YVO4 (I41/amd, no. 141) by DFT-PBEsol -> volume 13.1 Å³/atom; vs experiment: volume 13.28 Å³/atom (diffraction)
PbSi4C5 (I-4m2, no. 119) by mBEEF -> volume 11.6 Å³/atom
HfTiB4 (P6/mmm, no. 191), SL with (m, n) = (1, 1) by DFT (LDA) -> volume 8.9 Å³/atom
Cs2Al2As2S (C2/m), at 8 GPa by WC -> volume 24.0 Å³/atom
Y2Sc2Se3S (Pm, no. 6) by mBEEF -> volume 21.8 Å³/atom
antiperovskite Sc3AlC by DFT (r2SCAN) -> volume 18.3 Å³/atom
NbMo5 (P2/m, no. 10) by PET-MAD-S 1.6 (machine-learned potential) -> volume 16.1 Å³/atom
TaNbWRu3 (Pm, no. 6) by PET-OMat-S (machine-learned potential) -> volume 15.7 Å³/atom
SrO2 (C2/c, no. 15), at a pressure of 5 GPa by PET-OMAD-S (machine-learned potential) -> volume 13.5 Å³/atom; vs experiment: SrO2 (I4/mmm) at ambient pressure: volume 13.76 Å³/atom (diffraction)
Cs2MgH4 (I4/mmm) by vdW-DF2 -> volume 20.4 Å³/atom; vs experiment: Cs2MgH4 (Pnma): volume 23.59 Å³/atom (diffraction)
Zn2AlIn3O8 (R-3m, no. 166) by DFT-PBEsol -> volume 11.9 Å³/atom
ZrSb2 (I4/mcm, no. 140) by DFT-PBEsol -> volume 23.5 Å³/atom; vs experiment: ZrSb2 (Pnnm): volume 24.13 Å³/atom (diffraction)
MgAg2GeSe4 (I-4), -0.8% uniaxial strain along [100] by r²SCAN+D3(BJ)-ATM -> volume 25.5 Å³/atom
zinc-blende InP (F-43m), +1.6% uniaxial strain along [110] by GFN1-xTB (tight binding) -> volume 26.8 Å³/atom; vs experiment: unstrained InP (F-43m): volume 25.41 Å³/atom (diffraction)
YZn3Al2 (P6/mmm, no. 191) by DFT (LDA) -> volume 16.5 Å³/atom
Rb3CuI2 (Immm, no. 71), (001) in-plane biaxial strain of +0.5% by hybrid DFT (HSE06) -> volume 50.9 Å³/atom
Ta2Cu2Si2AsP (P4mm) by HISS+SOC -> volume 14.4 Å³/atom
LaAlTa2O8 (P2/m, no. 10) by PET-OMAD-S (machine-learned potential) -> volume 12.3 Å³/atom
ZnS (P3m1, no. 156) by MACE-MPA-0 (machine-learned potential) -> volume 20.2 Å³/atom; vs experiment: ZnS (16-layer polytype, P63mc): volume 19.78 Å³/atom (diffraction)
Y3Ag2Al (P-3m1, no. 164) by DFT (LDA) -> volume 22.2 Å³/atom
Mg3Sr3As4P2 (P-62m, no. 189) by DFT (r2SCAN) -> volume 25.0 Å³/atom
AuPbBi (P3m1, no. 156) by hybrid DFT (HSE06) (remark: doubtful: it relaxed to a cell whose proportions differ from the given one's by over 8%) -> volume 29.9 Å³/atom
SrLaRu2Sn2 (P4mm, no. 99) by DFT (r2SCAN) -> volume 25.8 Å³/atom
ZrClBr2 (Ama2) by HSE06+D3(BJ) -> volume 28.1 Å³/atom
Rb2InScS4 (P2/m, no. 10) by DFT (r2SCAN) -> volume 25.0 Å³/atom
Al5P2Sb3 (C2, no. 5) by PET-MAD-S 1.6 (machine-learned potential) -> volume 25.5 Å³/atom
1T-PdSe2 (P-3m1) by r²SCAN+rVV10 -> volume 19.9 Å³/atom; vs experiment: PdSe2 (Pbca): volume 21.20 Å³/atom (diffraction)
Ag2ZnPbS4 (I-4, no. 82), (001) in-plane biaxial strain of -1.5% by DFT (LDA) -> volume 22.0 Å³/atom
L11 PtCu (R-3m), at 3 GPa by DFT-PBEsol -> volume 13.2 Å³/atom
SrMoO4 (Cmcm, no. 63) by DFT-PBEsol -> volume 16.3 Å³/atom; vs experiment: SrMoO4 (I41/a): volume 14.64 Å³/atom (298 K, diffraction)
Si3GeO8 (Cc) by DFT (r2SCAN) -> volume 11.9 Å³/atom
Au2NiGa (P4/mmm, no. 123) by OFR2 -> volume 14.7 Å³/atom